First-principles data

Within r2SCAN meta-GGA, hexagonal Ba$_{3}$B$_{2}$Sn$_{3}$O$_{12}$ (space group P$\bar{6}$2m) is found to have a calculated minimum direct band gap of 3.387 eV.
AcLaTl2Se2S2 (space group P2/m) (+1.5% shear strain between [010] and [100]) was studied in HSE12, where its calculated minimum direct band gap equals 2.931 eV.
monoclinic ScYSe$_{2}$O$_{6}$F$_{2}$ (space group Pm) was studied in HSE06 hybrid DFT, where its calculated minimum direct band gap equals 5.329 eV.
Within DFT-LDA, Mg2HgZnS4 (space group P3m1) (at 2 GPa) is found to have a calculated minimum direct band gap of 1.060 eV.
Within HSE06 hybrid DFT, monoclinic Ge$_{3}$O$_{4}$ (space group P2$_{1}$/c) (+1.5% strain applied along the [001] axis) is found to have a calculated minimum direct band gap of 3.471 eV.
trigonal Zr$_{3}$TiSSe$_{7}$ (space group P3m1) was studied in r²SCAN+rVV10, where its calculated minimum direct band gap equals 0.395 eV.
double perovskite TaLa$_{2}$NaO$_{6}$ (+0.75% shear deformation between [010] and [100]) was studied in DD-RSH-CAM, where its calculated minimum direct band gap equals 7.286 eV.
sanmartinite (zinc tungsten oxide) was studied in DD-RSH-CAM, where its calculated minimum direct band gap equals 5.778 eV.
Within GW (G0W0 from PBEsol), SrCa5O6 (space group C2/m) (-1.5% biaxial strain in the (001) plane, other dimensions held) is found to have a calculated minimum direct band gap of 5.971 eV.
Within RS-DDH, orthorhombic TlLiNa$_{2}$I$_{4}$ (space group Cmmm) (+1% equibiaxial strain in (010), other strain components zero) is found to have a calculated minimum direct band gap of 4.822 eV.
SrCaTe2 (space group P4/mmm) was studied in HSE06 hybrid DFT, where its calculated minimum direct band gap equals 2.423 eV.
Within HSE06 hybrid DFT, tetragonal Ga$_{2}$LiRbS$_{4}$ (space group I$\bar{4}$) is found to have a calculated minimum direct band gap of 3.591 eV.
Within OFR2, monoclinic Bi$_{2}$SrBaO$_{2}$S$_{3}$ (space group Cm) is found to have a calculated minimum direct band gap of 1.722 eV.
PoO2 (space group Fm-3m) (+1% biaxial strain in the (001) plane) was studied in mBJ, where its calculated minimum direct band gap equals 3.621 eV.
Within PBEsol0, trigonal PbHf$_{2}$Ca$_{3}$O$_{9}$ (space group P$\bar{3}$m1) is found to have a calculated minimum direct band gap of 5.521 eV.
monoclinic BiY$_{2}$SbSe$_{6}$ (space group Pm) (in the unit cell of Y$_{2}$BiSbS$_{6}$) was studied in DFT (PBEsol), where its calculated minimum direct band gap equals 0.720 eV.
Within DFT (PBEsol), Mg3Cd3Se2Te4 (space group P3m1) (+1% biaxial strain in the (0001) plane, other dimensions held) is found to have a calculated minimum direct band gap of 0.903 eV.
Within vdW-DF-cx, triclinic Si$_{3}$GeTe$_{4}$I$_{4}$ (space group P1) (under biaxial strain of -1.5% in the (010) plane) is found to have a calculated minimum direct band gap of 0.622 eV.
scheelite-type strontium molybdate(VI) (space group I4$_{1}$/a) (under biaxial strain of -0.75% in the (001) plane) was studied in r2SCAN meta-GGA, where its calculated minimum direct band gap equals 4.175 eV.
Within DFT-LDA, tetragonal Li$_{4}$OI$_{2}$ (space group I4/mmm) is found to have a calculated minimum direct band gap of 4.369 eV.
In experiments on SiBiTe3 (R-3), the band gap is 0.25 eV (infrared absorption edge). rhombohedral SiBiTe$_{3}$ (space group R$\bar{3}$) was studied in DFT-LDA, where its calculated minimum direct band gap equals 0.654 eV.
monoclinic KRbP$_{2}$F$_{8}$ (space group C2) (in the unit cell of RbKAs$_{2}$F$_{8}$) was studied in HISS+SOC, where its calculated minimum direct band gap equals 7.164 eV.
When unstrained ZnSnP2 (chalcopyrite, I-42d) is measured, the band gap is 1.45 eV. tetragonal zinc tin diphosphide (space group P$\bar{4}$m2) (under biaxial strain of +1.6% in the (001) plane) was studied in DFT (PBEsol), where its calculated minimum direct band gap equals 0.472 eV.
In the lab, unstrained In2S3 (β, I41/amd) shows a smallest direct gap of 2.03 eV (300 K, optical). Within DD-r²SCANH, ε-indium sulphide (under biaxial strain of -0.5% in the (10$\bar{1}$0) plane) is found to have a calculated minimum direct band gap of 2.049 eV.